LDA gives Pb<sub>2</sub>CdI<sub>6</sub> (P-31m) ((0001) biaxial strain, ε = -1.5%) (remark: without LO-TO splitting) a highest zone-center phonon of 132 cm-1.
PBEsol predicts that Ba<sub>2</sub>AgGa (R3m) (remark: without LO-TO splitting) has a highest zone-center phonon of 153 cm-1.
HSE06 predicts that LiRuF<sub>6</sub> (P312) (remark: without LO-TO splitting) has a highest zone-center phonon of 675 cm-1.
PBEsol gives Zr4Cd (I4/mmm) (remark: without LO-TO splitting) a highest zone-center phonon of 199 cm-1.
r2SCAN predicts that BaCu2P4 (Fddd) (on the lattice of BaAu2P4) (remark: without LO-TO splitting) has a highest zone-center phonon of 435 cm-1.
r2SCAN+D3(BJ)-ATM predicts that CsScBiH (P3m1) (remark: without LO-TO splitting) has a highest zone-center phonon of 1373 cm-1.
r2SCAN gives MgHg<sub>5</sub>S<sub>3</sub>Se<sub>3</sub> (P3m1) (remark: without LO-TO splitting) a highest zone-center phonon of 292 cm-1.
SevenNet-l3i5 (machine-learned potential) gives Ta<sub>3</sub>Nb<sub>2</sub>Ag (P4/mmm) (remark: doubtful: it relaxed to a cell whose proportions differ from the given one's by over 8%; without LO-TO splitting) a highest zone-center phonon of 195 cm-1.
PET-OMAD-S (machine-learned potential) gives ordered Hg<sub>0.5</sub>Cd<sub>0.5</sub>Se (P3m1) (remark: without LO-TO splitting) a highest zone-center phonon of 185 cm-1.
PBEsol predicts that Sc<sub>4</sub>GaAlN<sub>6</sub> (Amm2) (remark: without LO-TO splitting) has a highest zone-center phonon of 632 cm-1.
PET-MAD-S 1.6 (machine-learned potential) predicts that Mo3WSe12 (P-1) (remark: without LO-TO splitting) has a highest zone-center phonon of 281 cm-1.
HSE06 gives CsRb<sub>2</sub>TcO<sub>4</sub> (I-4) (remark: without LO-TO splitting) a highest zone-center phonon of 819 cm-1.
PBEsol gives Ga<sub>4</sub>AlP<sub>4</sub>Sb (Imm2) ((001) biaxial strain, ε = -3%) (remark: without LO-TO splitting) a highest zone-center phonon of 456 cm-1.
HSE06+D3(BJ) predicts that SnBr<sub>2</sub>I<sub>2</sub> (C2/c) (at 4.5 gigapascals) (remark: without LO-TO splitting) has a highest zone-center phonon of 280 cm-1.
PBEsol predicts that VCo<sub>3</sub> (Pm-3m) (remark: without LO-TO splitting) has a highest zone-center phonon of 282 cm-1.
SevenNet-0+D3(BJ) (machine-learned potential) gives SiO<sub>2</sub> (C2) (biaxially strained by -2.4% in the (010) plane, cell otherwise fixed) (remark: without LO-TO splitting) a highest zone-center phonon of 1175 cm-1. As measured, unstrained SiO2 (P42/mnm) has a highest zone-centre phonon of 966.2 cm⁻¹ (Raman).
PBEsol gives InTeS (Cmcm) (at 4.5 gigapascals) (remark: without LO-TO splitting) a highest zone-center phonon of 263 cm-1.
vdW-DF3-opt1 gives XeF<sub>2</sub> (I4/mmm) (at 4 gigapascals) (remark: without LO-TO splitting) a highest zone-center phonon of 485 cm-1.
rVV10 gives InGaSTe (P-3m1) (biaxially strained by -1.5% in the (0001) plane, cell otherwise fixed) (remark: without LO-TO splitting) a highest zone-center phonon of 259 cm-1.
optB88-vdW gives HfSn<sub>2</sub>S<sub>4</sub>Se<sub>2</sub> (P-3m1) (remark: without LO-TO splitting) a highest zone-center phonon of 319 cm-1.
PBEsol gives NaCuHgGeSSe<sub>3</sub> (P1) (in the NaCuHgSnSSe<sub>3</sub> lattice) (remark: without LO-TO splitting) a highest zone-center phonon of 319 cm-1.
PET-OMat-S+D3(BJ) (machine-learned potential) gives Al<sub>2</sub>CS (I-42d) (remark: without LO-TO splitting) a highest zone-center phonon of 768 cm-1.
LDA predicts that CaAuAs (P6<sub>3</sub>mc) (remark: without LO-TO splitting) has a highest zone-center phonon of 232 cm-1.
rVV10 gives ordered Bi<sub>2</sub>Te<sub>1.5</sub>S<sub>1.5</sub> (Pmn2<sub>1</sub>) ([010], [100] shear strain component = +0.75%) (remark: without LO-TO splitting) a highest zone-center phonon of 251 cm-1.